Calculated properties

SevenNet-0 (machine-learned potential) predicts that Zn3CdS3Se (space group R3m, No. 160) (remark: without LO-TO splitting) has a highest Γ-point phonon frequency of 277 cm-1.
GFN1-xTB (tight binding) gives GeSi3 (space group P3m1, No. 156) (-1.2% isotropic strain within the (0001) plane) (remark: without LO-TO splitting) a highest Γ-point phonon frequency of 462 cm-1. Measurements on Si0.75Ge0.25 (diamond-type random alloy, Fd-3m) find a highest zone-centre phonon of 502 cm⁻¹ (film, 300 K, Raman scattering).
PET-MAD-S 1.6 (machine-learned potential) gives LuYP4C4 (space group P4/m, No. 83) (remark: without LO-TO splitting) a highest Γ-point phonon frequency of 1226 cm-1.
MACE-MPA-0 (machine-learned potential) gives Si2CO6 (space group C2) (remark: without LO-TO splitting) a highest Γ-point phonon frequency of 1142 cm-1.
GFN1-xTB (tight binding) predicts that GaInN2 (space group P3m1, No. 156) (-1.5% [1-100] uniaxial strain) (remark: without LO-TO splitting) has a highest Γ-point phonon frequency of 468 cm-1.
MACE-MPA-0+D3(BJ) (machine-learned potential) predicts that InSbSe2Te (space group R3m) (+1% biaxial strain in the (0001) plane) (remark: without LO-TO splitting) has a highest Γ-point phonon frequency of 190 cm-1.
rev-vdW-DF2 predicts that NiPbCl4 (space group C2/m, No. 12) (remark: without LO-TO splitting) has a highest Γ-point phonon frequency of 238 cm-1.
LDA gives ZnNaAs (space group P4/nmm, No. 129) (+2.25% (001) biaxial strain, out-of-plane dimension fixed) (remark: without LO-TO splitting) a highest Γ-point phonon frequency of 238 cm-1.
PBEsol gives WS3 (space group Pm-3m, No. 221) (+2.4% isotropic strain within the (111) plane) (remark: without LO-TO splitting) a highest Γ-point phonon frequency of 370 cm-1.
PET-OMat-S+D3(BJ) (machine-learned potential) gives Ga4Te2SeS (space group P3m1, No. 156) (remark: without LO-TO splitting) a highest Γ-point phonon frequency of 297 cm-1.
PET-OMat-S (machine-learned potential) gives Si3C2Ge (space group P3m1, No. 156) (remark: without LO-TO splitting) a highest Γ-point phonon frequency of 801 cm-1.
PBEsol predicts that β-tin Ge (space group I41/amd) (remark: without LO-TO splitting) has a highest Γ-point phonon frequency of 178 cm-1. In experiments on Ge (diamond, Fd-3m), the highest zone-centre phonon is 300.7 cm⁻¹ (single crystal, 298 K, Raman scattering).
PET-OMat-S (machine-learned potential) predicts that wurtzite InP (space group P63mc, No. 186) (+4.5% [0001] uniaxial strain) (remark: without LO-TO splitting) has a highest Γ-point phonon frequency of 291 cm-1. In the lab, unstrained InP (zinc blende (B3), F-43m) shows a highest zone-centre phonon of 306.9 cm⁻¹ (confocal micro-Raman).
PBEsol predicts that 3C-SiC (+1% isotropic strain within the (001) plane) (remark: without LO-TO splitting) has a highest Γ-point phonon frequency of 779 cm-1. In the lab, unstrained SiC (3C (zinc blende), F-43m) shows a highest zone-centre phonon of 797.5 cm⁻¹ (292 K, FTIR reflectance).
PET-OMat-S (machine-learned potential) gives Ru2WTiN2 (space group P4mm, No. 99) (remark: without LO-TO splitting) a highest Γ-point phonon frequency of 636 cm-1.
PET-OMat-S (machine-learned potential) predicts that CrZr2B2 (space group P4/mbm, No. 127) (remark: not the ground state; without LO-TO splitting) has a highest Γ-point phonon frequency of 649 cm-1.
PET-OMAD-S (machine-learned potential) predicts that RbMgBi (space group P4/nmm) (remark: without LO-TO splitting) has a highest Γ-point phonon frequency of 233 cm-1.
PET-OMat-S (machine-learned potential) predicts that Ga2B2N3P (space group P3m1, No. 156) (remark: without LO-TO splitting) has a highest Γ-point phonon frequency of 1079 cm-1.
MACE-MPA-0 (machine-learned potential) predicts that AlY2ScO6 (space group R3, No. 146) (remark: without LO-TO splitting) has a highest Γ-point phonon frequency of 621 cm-1.
MACE-MPA-0 (machine-learned potential) gives CuPt-ordered AlGaAs2 (-4.5% [0001] uniaxial strain) (remark: without LO-TO splitting) a highest Γ-point phonon frequency of 346 cm-1.
rigid-ion Morse (force field) predicts that Ca2GeO4 (space group P21/c) (remark: without LO-TO splitting) has a highest Γ-point phonon frequency of 877 cm-1.
SevenNet-0 (machine-learned potential) predicts that NbSi2C3 (space group P3m1, No. 156) (remark: without LO-TO splitting) has a highest Γ-point phonon frequency of 817 cm-1.
MACE-MPA-0 (machine-learned potential) gives Hf2SnGeO8 (space group Immm) (at 10 GPa) (remark: without LO-TO splitting) a highest Γ-point phonon frequency of 809 cm-1.
LDA predicts that wurtzite InSb (space group P63mc) (-2% biaxial strain in the (0001) plane) (remark: without LO-TO splitting) has a highest Γ-point phonon frequency of 188 cm-1. As measured, unstrained InSb (F-43m) has a highest zone-centre phonon of 179.5 cm⁻¹ (300 K, THz-TDS and far-FTIR reflectivity).